Calculated properties

1. Gd3ScO in Pm-3m: HISS (remark: not the ground state; without LO-TO splitting) highest optical phonon frequency at Γ 263 cm⁻¹
2. La2AlTe in Cmcm, on the lattice of La2InTe: PBEsol near-Fermi-level density of states (DOS, window half-width ≈ 0.2 eV) 0.845 states/eV per atom
3. YZrLi2 in Fm-3m: SevenNet-l3i5 (machine-learned potential) isotropic aggregate V_P 4.374 km/s, transverse acoustic velocity v_T in polycrystalline form 2.432 km/s, Debye characteristic temperature from elastic data 286.0 K
4. vacancy-ordered double perovskite Cs2ZrBr6 in Fm-3m: N12 cell volume per atom 38 Å^3/atom
5. WZnAl2 in I-4m2, +2% biaxial strain in the (001) plane: SOGGA calculated bandgap energy 0.0 eV
6. As2OSeS in P1: r²SCAN+D3(BJ) ρ 4.263 g/cm^3, average nearest-neighbor distance 2.115 Å, cell parameter a 4.363 Å, b-axis length 5.566 Å, lattice parameter c 9.035 Å, avg. distance from S to its 2 NNs 2.299 Å
7. MoZn3 in P4/mmm: r²SCAN near-Fermi-level density of states (DOS, window half-width ≈ 0.2 eV) 0.443 states/eV per atom, average Fermi velocity 5.235 10⁵ m/s, direction-averaged Drude plasma frequency 6.004 eV, ab-plane unscreened plasma frequency 6.343 eV, c-axis unscreened plasma energy 5.259 eV, directionally averaged resistivity–mean free path product 9.240 10⁻¹⁶ Ω m²
8. Ti2ZrVGe2 in P-4m2, -1% biaxial strain in the (001) plane: LDA near-Fermi-level density of states (DOS, window half-width ≈ 0.2 eV) 0.825 states/eV per atom
9. BaPbF4 in P4/mmm: HSE06 calculated smallest direct gap 6.410 eV, directionally averaged hole effective mass (harmonic mean) 2.350 m₀
10. HfPd2Au in Fmmm: PET-OMAD-S (machine-learned potential) cell volume per atom 16 Å^3/atom
11. Na2CdS2 in P3m1: PBEsol (remark: without LO-TO splitting) highest optical phonon frequency at Γ 305 cm⁻¹
12. Ru2Co3 in C2/m: rVV10 total magnetic moment per atom 0.8 Bohr magnetons per atom
13. β-ZrSi in Cmcm, -1.2% uniaxial strain along [010]: HSE06 cell volume per atom 17 Å^3/atom; vs experiment: unstrained ZrSi (Cmcm): volume = 17.49 Å³/atom (diffraction)
14. MgCd4Te5 in I-4m2: PBEsol (remark: without LO-TO splitting) highest optical phonon frequency at Γ 266 cm⁻¹
15. Li2ZnGeS4 in I-42m: rev-vdW-DF2 calculated bandgap energy 2.0 eV; vs experiment: Li2ZnGeS4 (β, monoclinic, Pc): band gap = 3.49 eV
16. SO2 (sulfur dioxide) in Aea2, at 1 GPa: PBE0-1/3 calculated bandgap energy 5.9 eV
17. Zr4Ag in I4/mmm: LDA calculated bandgap energy 0.0 eV
18. TiSi3C4 in P3m1, +1.6% uniaxial strain along [1-100]: HSE06 calculated bandgap energy 1.7 eV
19. KTlS in P3m1: HSE06 C13 9.05 GPa, C33 24.27 GPa, C44 6.50 GPa, Poisson's ratio ν_H in the Hill approximation 0.285, isotropic aggregate V_P 2.287 km/s, transverse acoustic velocity v_T in polycrystalline form 1.254 km/s
20. MgYPd2 in Fm-3m: PET-OMAD-S (machine-learned potential) bulk elastic modulus 94 GPa
21. LaTi2Ga2 in I4/mmm, on the lattice of LaSc2Ga2: PBEsol+SOC near-Fermi-level density of states (DOS, window half-width ≈ 0.2 eV) 1.080 states/eV per atom, highest spin moment of any atom 0.703 μB, maximum absolute local orbital moment 0.019 μB
22. Cu2Co2PtNi in P4/mmm, +1% biaxial strain in the (001) plane: SevenNet-l3i5 (machine-learned potential) (remark: without LO-TO splitting) highest optical phonon frequency at Γ 304 cm⁻¹
23. GaAl2BAs4 in Pmm2: PET-OMat-S (machine-learned potential) cell volume per atom 21 Å^3/atom
24. ZrTiNi2Ge4 in P4mm: r²SCAN (remark: doubtful: the cells may be in different spin or electronic states, so their differences needn't come from the stated change) near-Fermi-level density of states (DOS, window half-width ≈ 0.2 eV) 0.665 states/eV per atom